DFT results

NiAl in R-3m, rhombohedral, on the lattice of AgAl
functional: DFT-LDA
density of states within about 0.2 eV of the Fermi level: 0.848 states/eV per atom

AuCu3-type YIn3 in Pm-3m, at 2 GPa
functional: r2SCAN meta-GGA
density of states within about 0.2 eV of the Fermi level: 0.423 states/eV per atom

LaAl2Ge2 in P-3m1
functional: PBE+D3(BJ)
density of states within about 0.2 eV of the Fermi level: 0.364 states/eV per atom

Li in Fm-3m, cubic
functional: r2SCAN+rVV10
density of states within about 0.2 eV of the Fermi level: 0.462 states/eV per atom
mean Fermi velocity: 8.598 10⁵ m/s

B2 CoGa in Pm-3m, on the lattice of CoAl
functional: r2SCAN meta-GGA
density of states within about 0.2 eV of the Fermi level: 0.502 states/eV per atom
mean Fermi velocity: 4.379 10⁵ m/s
spin polarisation near the Fermi level: 50.26 %
shear modulus (Hill average): 62.82 GPa
Young's modulus (Hill average): 171.7 GPa
elastic constant C11: 236.3 GPa

AlB2-type MgB2 in P6/mmm, -2.4% biaxial strain in the (11-20) plane, other dimensions held
functional: r2SCAN meta-GGA
density of states within about 0.2 eV of the Fermi level: 0.214 states/eV per atom
mean Fermi velocity: 8.874 10⁵ m/s
Drude plasma energy (mean over directions): 7.352 eV
resistivity times mean free path, ρλ (mean over directions): 8.794 10⁻¹⁶ Ω m²
energy relative to the unstrained cell: 14.44 meV/atom
mean in-plane stress, positive in tension: -10.73 GPa
experimental value: MgB2 (P6/mmm): plasma energy 6.3 eV (roughly, along c, from the spectral weight below 1.7 eV, at room temperature, by ellipsometry and reflectivity, on a single crystal)

rocksalt ScS
functional: RPBE
density of states within about 0.2 eV of the Fermi level: 0.568 states/eV per atom
mean Fermi velocity: 6.901 10⁵ m/s
Drude plasma energy (mean over directions): 6.359 eV
resistivity times mean free path, ρλ (mean over directions): 8.898 10⁻¹⁶ Ω m²

L11 PtCu in R-3m, at 6 GPa
functional: DFT (PBEsol)
density of states within about 0.2 eV of the Fermi level: 0.407 states/eV per atom
mean Fermi velocity: 7.642 10⁵ m/s

TiTaW2 in P4mm, tetragonal
functional: r2SCAN meta-GGA
density of states within about 0.2 eV of the Fermi level: 1.097 states/eV per atom
mean Fermi velocity: 4.290 10⁵ m/s
Drude plasma energy (mean over directions): 6.400 eV
Drude plasma energy (in the basal plane): 6.876 eV
Drude plasma energy (along c): 5.322 eV
resistivity times mean free path, ρλ (mean over directions): 6.134 10⁻¹⁶ Ω m²

hcp Y
functional: RPBE
density of states within about 0.2 eV of the Fermi level: 1.921 states/eV per atom
mean Fermi velocity: 2.682 10⁵ m/s

Co2P in Fm-3m, on the lattice of Ir2P
functional: DFT (PBE)
remark: doubtful
density of states within about 0.2 eV of the Fermi level: 0.841 states/eV per atom

half-Heusler MgNiBi in F-43m
functional: DFT (PBEsol)
density of states within about 0.2 eV of the Fermi level: 0.481 states/eV per atom
mean Fermi velocity: 6.793 10⁵ m/s
shear modulus (Hill average): 39.14 GPa
Young's modulus (Hill average): 100.3 GPa
elastic constant C11: 133.6 GPa
elastic constant C12: 47.94 GPa

rocksalt TiC in Fm-3m, cubic, -1% uniaxial strain along [111]
functional: r2SCAN meta-GGA
density of states within about 0.2 eV of the Fermi level: 0.131 states/eV per atom
Drude plasma energy (mean over directions): 3.808 eV
Drude plasma energy (in the basal plane): 3.752 eV
Drude plasma energy (along c): 3.916 eV
resistivity times mean free path, ρλ (mean over directions): 23.53 10⁻¹⁶ Ω m²
resistivity times mean free path, ρλ (in the basal plane): 24.55 10⁻¹⁶ Ω m²

TiNi2Sn in Fm-3m, on the lattice of ScNi2Sn
functional: WC
density of states within about 0.2 eV of the Fermi level: 0.705 states/eV per atom
mean Fermi velocity: 3.034 10⁵ m/s
largest spin moment on one atom: 0.000 μB

Nb2SiAs in P6_3/mmc, hexagonal
functional: PW91
density of states within about 0.2 eV of the Fermi level: 0.404 states/eV per atom

TaNbSi2 in P-6m2, hexagonal
functional: DFT (PBEsol)
density of states within about 0.2 eV of the Fermi level: 0.833 states/eV per atom
mean Fermi velocity: 4.018 10⁵ m/s
Drude plasma energy (mean over directions): 4.751 eV
Drude plasma energy (in the basal plane): 4.285 eV
Drude plasma energy (along c): 5.567 eV
resistivity times mean free path, ρλ (mean over directions): 10.49 10⁻¹⁶ Ω m²

AlAg in R-3m, rhombohedral
functional: DFT (PBE)
density of states within about 0.2 eV of the Fermi level: 0.339 states/eV per atom
mean Fermi velocity: 10.23 10⁵ m/s

AuGaPAs in P3m1, trigonal
functional: DFT (PBEsol)
density of states within about 0.2 eV of the Fermi level: 0.497 states/eV per atom
mean Fermi velocity: 5.905 10⁵ m/s

Heusler YPd2In
functional: DFT (PBEsol)
density of states within about 0.2 eV of the Fermi level: 0.504 states/eV per atom
mean Fermi velocity: 6.673 10⁵ m/s
shear modulus (Hill average): 34.46 GPa
Young's modulus (Hill average): 94.29 GPa
elastic constant C11: 150.8 GPa
elastic constant C12: 103.3 GPa

silver subfluoride (Ag2F), +1% uniaxial strain along [1-100]
functional: DFT (PBEsol)
density of states within about 0.2 eV of the Fermi level: 0.124 states/eV per atom
Drude plasma energy (mean over directions): 4.701 eV
resistivity times mean free path, ρλ (mean over directions): 22.70 10⁻¹⁶ Ω m²
energy relative to the unstrained cell: 0.321 meV/atom
uniaxial stress, positive in tension: 0.699 GPa

rocksalt InTe, -3% biaxial strain in the (111) plane
functional: PBE+D3
density of states within about 0.2 eV of the Fermi level: 0.460 states/eV per atom
mean Fermi velocity: 9.868 10⁵ m/s
Drude plasma energy (mean over directions): 6.725 eV
Drude plasma energy (in the basal plane): 6.641 eV
Drude plasma energy (along c): 6.890 eV
resistivity times mean free path, ρλ (mean over directions): 11.71 10⁻¹⁶ Ω m²

YAg2Cd in Fm-3m, cubic, on the lattice of MgAg2Cd
functional: DFT (PBEsol)
density of states within about 0.2 eV of the Fermi level: 0.611 states/eV per atom
mean Fermi velocity: 5.306 10⁵ m/s

C54 TiSi2, +1.5% uniaxial strain along [010], other dimensions held
functional: DFT (PBE)
density of states within about 0.2 eV of the Fermi level: 0.378 states/eV per atom
energy relative to the unstrained cell: 2.783 meV/atom
uniaxial stress, positive in tension: 4.345 GPa

WMoN2 in P-6m2
functional: RPBE
density of states within about 0.2 eV of the Fermi level: 0.558 states/eV per atom
mean Fermi velocity: 5.931 10⁵ m/s